First-principles data

PET-MAD-S 1.6 (machine-learned potential) predicts that Be4Mg2SeTe5 [Cm, No. 8] (at 3 GPa) has an atomic volume of 24 Å³/atom.
r²SCAN+rVV10 predicts that AsSb2Se4 [R-3m, No. 166] has an atomic volume of 26 Å³/atom.
GFN1-xTB (tight binding) gives In5GaP5Sb [Pmm2, No. 25] an atomic volume of 27 Å³/atom.
r2SCAN meta-GGA predicts that Cd3ZnSSe3 [P3m1] (-0.75% uniaxial strain along [1-100]) has an atomic volume of 26 Å³/atom.
PET-OMat-S (machine-learned potential) gives MgZnSSe [P2/m] an atomic volume of 19 Å³/atom.
SevenNet-l3i5 (machine-learned potential) predicts that CaRhO [P42/mmc, No. 131] has an atomic volume of 17 Å³/atom.
r2SCAN meta-GGA predicts that K2CdSiTe4 [Fmm2, No. 42] (+2.25% biaxial strain in the (010) plane) has an atomic volume of 35 Å³/atom.
MACE-MPA-0 (machine-learned potential) gives MgCd5S4Te2 [P3m1, No. 156] an atomic volume of 29 Å³/atom.
r²SCAN+rVV10 predicts that ZrSn2PtS8 [P3m1] (+2% uniaxial strain along [1-100]) has an atomic volume of 22 Å³/atom.
r2SCAN meta-GGA predicts that SnWO5 [C2, No. 5] (+3% uniaxial strain along [010]) has an atomic volume of 12 Å³/atom.
DFT (PBEsol) predicts that CoV3Ge2 [P3m1] has an atomic volume of 13 Å³/atom.
DFT (PBEsol) predicts that CaScAl6 [P4/mmm] (-3% biaxial strain in the (001) plane) has an atomic volume of 17 Å³/atom.
vdW-DF-cx gives CuZnO2 [P3m1] (+2% uniaxial strain along [1-100]) an atomic volume of 12 Å³/atom.
r2SCAN meta-GGA predicts that GaAlBAs2P [P1] (P1 order with 50% unlike pairs) has an atomic volume of 19 Å³/atom.
GFN1-xTB (tight binding) gives In4NP2As [Pm] an atomic volume of 24 Å³/atom.
EAM (force field) predicts that CoPt6Fe5 [Cmmm] (at 2.5 GPa) has an atomic volume of 13 Å³/atom.
SOGGA11 gives Mg4Pt2PdZn [R-3m, No. 166] an atomic volume of 16 Å³/atom.
r2SCAN meta-GGA gives BaZn2As2 [P-3m1, No. 164] an atomic volume of 24 Å³/atom. Experimentally, BaZn2As2 (Pnma) has a volume of 23.19 Å³/atom (diffraction).
PET-OMAD-S (machine-learned potential) predicts that Ba5Ga5Sn [P-6m2, No. 187] (+3.6% biaxial strain in the (0001) plane) has an atomic volume of 31 Å³/atom.
r2SCAN meta-GGA predicts that LuBiO2 [R-3m, No. 166] (-1.5% uniaxial strain along [0001]) has an atomic volume of 18 Å³/atom.
DFT (PBEsol) gives RbCaVI2Cl4 [C2, No. 5] (no spin) an atomic volume of 33 Å³/atom.
r2SCAN meta-GGA predicts that Pt5Au [Cmmm, No. 65] has an atomic volume of 16 Å³/atom.
SevenNet-l3i5 (machine-learned potential) predicts that Cu4In3Sn2Sb [P3m1] has an atomic volume of 21 Å³/atom.
DFT (PBEsol) predicts that Sr2PdAg [Fm-3m, No. 225] has an atomic volume of 26 Å³/atom.